- manganese cobalt nitride Mn2Co2N [#65], +1.5% shear, axes [010] and [100]: PBE largest spin moment on one atom 2.450 μB
- KPtFeF5 [Imma]: PBE+U largest spin moment on one atom 3.780 μB
- sodium silver nickel oxide Na3Ag2NiO4 [#31]: PBE+U largest spin moment on one atom 2.040 μB
- Ba2Cr2O5 [Pbam]: r2SCAN largest spin moment on one atom 2.770 μB
- LaCrO3 [Pnma], on the lattice of YCrO3: PBE0 largest spin moment on one atom 2.358 μB [experimental value: unstrained LaCrO3 (Pnma): ordered moment 2.49 μB (powder, for Cr, neutron diffraction)]
- Ge1 O6 Ru1 Sr2 [#87], at the lattice parameters of Sr2RuSnO6: PBE largest spin moment on one atom 1.062 μB
- potassium cobalt titanium oxide K3CoTi7O17 [#8]: r2SCAN largest spin moment on one atom 0.000 μB
- AgCrSSe [R3m]: PBEsol largest spin moment on one atom 2.713 μB
- molybdenum vanadium selenide MoVSe4 [#187]: HSE06 largest spin moment on one atom 1.278 μB
- CdNiCl4 [C2/m]: LDA (VWN)+U largest spin moment on one atom 1.717 μB
- Mn-Ga compound MnGa4 [#229], +1.2% (001) biaxial strain: PBEsol largest spin moment on one atom 1.072 μB, mean in-plane stress, positive in tension 2.355 GPa [experimental value: unstrained MnGa4 (cubic PtHg4 type, Im-3m): ordered moment 0.8 μB (for Mn, 1.5 K, neutron powder diffraction)]
- strontium niobium ruthenium oxide Sr2NbRuO6 [#87]: PBE largest spin moment on one atom 0.652 μB
- colquiriite-type LiCaCrF6: HSE06 largest spin moment on one atom 2.876 μB
- LiNiGe2O6 [C222]: PBE+U largest spin moment on one atom 2.140 μB
- Fe2 I1 Li1 O6 [#162]: r2SCAN largest spin moment on one atom 4.020 μB
- BiMnAl2O6 [R3]: r2SCAN largest spin moment on one atom 3.940 μB
- layered Li2MnO3 [#12], under uniaxial strain of -1.6% in the [010] direction: LDA largest spin moment on one atom 2.511 μB, energy relative to the unstrained cell 1.894 meV/atom, uniaxial stress, positive in tension -4.462 GPa [experimental value: unstrained Li2MnO3 (C2/m): ordered moment 2.296 μB (single crystal, for Mn, 10 K, single-crystal neutron diffraction)]
- cesium rubidium manganese fluoride CsRb2MnF5 [#127]: PBE+U largest spin moment on one atom 4.610 μB
- titanium vanadium niobium oxide TiV2NbO8 [#65]: PBEsol (remark: doubtful: differences from other cells or methods may come from unequal k-meshes, smearings or other settings) largest spin moment on one atom 1.020 μB
- manganese iridium zinc phosphide Mn2Ir5ZnP2 [#55]: PBE largest spin moment on one atom 3.870 μB
- NaLi2NiF6 [P21/c]: r2SCAN largest spin moment on one atom 2.210 μB
- MnHg2VF10 [P21/c]: r2SCAN largest spin moment on one atom 3.830 μB
- B2 Cd1 Fe2 O7 [#167]: r2SCAN largest spin moment on one atom 3.990 μB
- niobium chromium nitride NbCrN2 [#123]: HSE06 largest spin moment on one atom 2.963 μB
- thallium titanium vanadium fluoride Tl6Ti2VF18 [#164]: r2SCAN largest spin moment on one atom 0.980 μB
- Sr3InCrO6 [R-3c]: r2SCAN largest spin moment on one atom 2.850 μB
- thortveitite-type Mn2P2O7 [C2/m]: r2SCAN largest spin moment on one atom 4.569 μB
- vanadium tin hafnium selenide VSnHfSe6 [#156]: HSE06 largest spin moment on one atom 1.458 μB
- Ti-Co-Cu compound Ti2CoCu [#123], +0.5% (100) biaxial strain: LDA (remark: doubtful) largest spin moment on one atom 0.000 μB
- cubic V4GaS8, under uniaxial strain of +2.4% in the [001] direction: LDA largest spin moment on one atom 1.222 μB [experimental value: V4GaS8 (R3m): ordered moment 0.3 μB (for V, the larger of two sites' moments, at 1.5 K, by neutron diffraction, on a powder)]
- strontium zirconium manganese oxide Sr4ZrMn3O12 [#65]: r2SCAN largest spin moment on one atom 2.880 μB
- cesium potassium vanadium fluoride Cs2KVF6 [#166]: PBE+U largest spin moment on one atom 1.890 μB